[DFT (LDA)] Ir-Ag-Cu compound IrAgCu in Imm2, under 3 GPa pressure: cell volume per atom = 13.6 A^3/atom
[DFT-PBEsol] titanium zirconium carbide Ti2ZrC3 in I4/mmm: cell volume per atom = 11.0 A^3/atom
[TPSS] Bi2 Sb2 Se1 Te5 in Pm: cell volume per atom = 33.8 A^3/atom
[DFT (LDA)] ordered AlSe0.5S0.5 in P6_3mc: cell volume per atom = 22.4 A^3/atom
[DFT-PBE] S5 Te1 Zn6 in Cm, uniaxial strain ∥ [100]: -2%: cell volume per atom = 21.4 A^3/atom
[DFT-PBE] MnCu4Zn in P63mc: cell volume per atom = 13.2 A^3/atom
[DFT (LDA)] ordered GeSe0.5Te0.5 in R-3m: cell volume per atom = 23.2 A^3/atom
[DFT (LDA)] ordered Sn0.25Si0.75O2 in Cmmm: cell volume per atom = 8.6 A^3/atom
[MACE-MPA-0 (machine-learned potential)] calcium beryllium arsenide CaBe2As2 in P-3m1: cell volume per atom = 18.1 A^3/atom
[PBE+D3(BJ)] Zr2TiSnS8 in P2/m, -0.75% uniaxial strain along [100]: cell volume per atom = 21.0 A^3/atom
[DFT (LDA)] hexagonal Ge2Bi2Te5 in P-3m1, under biaxial strain of -1% in the (0001) plane: cell volume per atom = 28.8 A^3/atom
[MACE-MPA-0 (machine-learned potential)] Mn3 O6 Se1 in R3: cell volume per atom = 11.9 A^3/atom
[DFT-PBEsol] ordered CsI0.5Br0.5 in Fm-3m, under biaxial strain of -0.8% in the (001) plane: cell volume per atom = 42.0 A^3/atom
[SevenNet-0 (machine-learned potential)] Au-Ag-In compound AuAg2In3 in Amm2, uniaxial strain ∥ [100]: -2% (remark: doubtful: it relaxed to a cell whose proportions differ from the given one's by over 8%): cell volume per atom = 21.5 A^3/atom
[MEAM (force field)] Ti-Ni-Al compound TiNiAl4 in Amm2: cell volume per atom = 15.0 A^3/atom
[DFT-PBE] tin cadmium selenide SnCdSe2 in P4/mmm: cell volume per atom = 25.6 A^3/atom
[DFT-PBE] Ge5Si3 in P3m1: cell volume per atom = 22.5 A^3/atom
[PET-OMat-S (machine-learned potential)] Ni-Cu compound NiCu2 in Immm: cell volume per atom = 11.4 A^3/atom
[DFT-PBEsol] tantalum phosphide TaP in P-62m: cell volume per atom = 17.5 A^3/atom
[DFT (LDA)] scandium indium oxide ScInO3 in R3c: cell volume per atom = 11.9 A^3/atom
[revTPSS] Ge1 Hf1 O4 in P-42_1m, under biaxial strain of -1.2% in the (001) plane: cell volume per atom = 10.9 A^3/atom [experiment: unstrained Ge1 Hf1 O4 (I41/a): volume = 10.34 Å³/atom (diffraction)]
[PET-MAD-S 1.6+D3(BJ) (machine-learned potential)] Cd2Hg2S3Se in Pmm2: cell volume per atom = 26.2 A^3/atom
[DFT-PBEsol] lanthanum yttrium oxide La5YO9 in Cm, under biaxial strain of -1.2% in the (010) plane: cell volume per atom = 15.3 A^3/atom
[DFT-PBEsol] Mn-Ir compound Mn3Ir in P6_3/mmc, under biaxial strain of -0.8% in the (11-20) plane: cell volume per atom = 11.2 A^3/atom
[DFT-PBE] MgLa2TiO6 in P21/c, at 9 GPa: cell volume per atom = 11.8 A^3/atom [experiment: MgLa2TiO6 (P21/c) at ambient pressure: volume = 12.10 Å³/atom (diffraction)]
[DFT-PBE] Li1 Sb1 Te2 in R-3m, under biaxial strain of -3% in the (0001) plane: cell volume per atom = 27.7 A^3/atom
[DFT-PBE] strontium zinc silicide SrZn2Si2 in P-3m1: cell volume per atom = 22.3 A^3/atom
[DFT-PBEsol] ordered InSe0.25S0.75 in Pm: cell volume per atom = 23.7 A^3/atom
[PET-OMAD-S (machine-learned potential)] SbGa2P2As in Imm2: cell volume per atom = 22.2 A^3/atom
[MACE-MPA-0+D3(BJ) (machine-learned potential)] strontium hafnium lead oxide Sr2HfPbO6 in P4/mmm: cell volume per atom = 14.6 A^3/atom
[rev-vdW-DF2] Mo4 S1 Se3 Te4 in Pm: cell volume per atom = 22.7 A^3/atom
[AM05] wurtzite GaP in P6_3mc: cell volume per atom = 20.4 A^3/atom [experiment: GaP (F-43m): volume = 20.24 Å³/atom (diffraction)]